Computed values

- Be2KBO3F2 in No. 167, +6.75% [11-20]/[0001] shear strain: HSE03 theoretical band gap 7.86 eV [experiment: unstrained Be2KBO3F2 (R32): optical gap 9.7 eV (7 K, lowest)]
- CuZnHgBSe4 in I-4, -0.5% uniaxial strain along [100]: rSCAN theoretical band gap 0.58 eV